{"compound": "triclinic AgBi3S6", "space_group": "P-1", "method": "MN12-SX", "calculated band-gap energy [eV]": 0.00}
{"compound": "tetragonal MgPt2Al", "space_group": "P4/mmm", "method": "DFT-r2SCAN", "remark": "without LO-TO splitting", "highest Γ-point phonon frequency [1/cm]": 340}
{"compound": "Sc3Rh2", "space_group": "P-3m1", "method": "DFT-PBEsol", "near-Fermi-level density of states (DOS, window half-width ≈ 0.2 eV) [states/eV per atom]": 0.723, "Hill-averaged shear modulus GH [GPa]": 33.37, "modulus of elasticity (Hill average) [GPa]": 90.96, "elastic tensor component C11 [GPa]": 152.7, "elastic tensor component C12 [GPa]": 86.24, "elastic tensor component C13 [GPa]": 94.60}
{"compound": "hexagonal ZrCuSn", "space_group": "P6_3mc", "system": "(0001)-plane biaxial strain: +1.5%, cell clamped out of plane", "method": "DFT-HSE06", "lowest optical phonon frequency at Γ (imaginary shown as negative) [1/cm]": 81.54}
{"compound": "2H-tantalum(IV) sulfide", "system": "+3% [1-100] uniaxial strain", "method": "rVV10", "lowest optical phonon frequency at Γ (imaginary shown as negative) [1/cm]": 24.40}
{"compound": "LiSrP", "space_group": "R-3m", "method": "DFT-PBEsol", "remark": "without LO-TO splitting", "highest Γ-point phonon frequency [1/cm]": 428}
{"compound": "trigonal Ba3Al2WO9", "space_group": "P-3m1", "method": "DFT-r2SCAN", "theoretical density [g/cm^3]": 7.088, "⟨dNN⟩ [Å]": 2.086, "lattice parameter a [Å]": 5.589, "lattice parameter c [Å]": 6.875, "average nearest-neighbor distance at the 6-coordinate Al site [Å]": 2.004}
{"compound": "C2N2", "space_group": "Pbca", "system": "at 4 GPa", "method": "RS-DDH", "calculated band-gap energy [eV]": 7.02}
{"compound": "tetragonal Al6P5As", "space_group": "P-4m2", "system": "+0.8% [001] uniaxial strain", "method": "RS-DDH", "calculated band-gap energy [eV]": 2.08}
{"compound": "tetragonal zinc aluminum selenide", "space_group": "P-42m", "method": "PET-OMat-S (machine-learned potential)", "cell volume per atom [Å³ per atom]": 24.6, "measured": "ZnAl2Se4 (I-4): volume = 23.58 Å³/atom (diffraction)"}
{"compound": "rhombohedral BTO", "space_group": "R3m", "system": "-0.8% [1-100] uniaxial strain", "method": "rigid-ion Morse (force field)", "remark": "doubtful", "strain energy Es [meV/atom]": 0.668, "uniaxial tensile stress (negative in compression) [GPa]": -2.027}
{"compound": "tetragonal LuMgNO", "space_group": "P4/mmm", "system": "(110) biaxial strain, ε = +2%", "method": "DFT-r2SCAN", "strain energy Es [meV/atom]": 10.95, "⟨σ∥⟩ (tension positive) [GPa]": 7.035}
{"compound": "tetragonal CaCuTeF", "space_group": "P4/nmm", "system": "(001) biaxial strain, ε = -1.5%", "method": "SevenNet-0 (machine-learned potential)", "cell volume per atom [Å³ per atom]": 19.0}
{"compound": "tetragonal Ga3N2As", "space_group": "I-4m2", "method": "DFT (LDA)", "near-Fermi-level density of states (DOS, window half-width ≈ 0.2 eV) [states/eV per atom]": 0.099}
{"compound": "Ba2ZrTiO6", "space_group": "Fm-3m", "method": "DFT-PBEsol", "calculated band-gap energy [eV]": 2.39, "measured": "Ba2ZrTiO6 (alloy, Pm-3m): band gap = 3.3 eV (diffuse reflectance)"}
{"compound": "orthorhombic TaCr2N", "space_group": "Cmmm", "method": "DFT-HSE06", "cell volume per atom [Å³ per atom]": 11.4}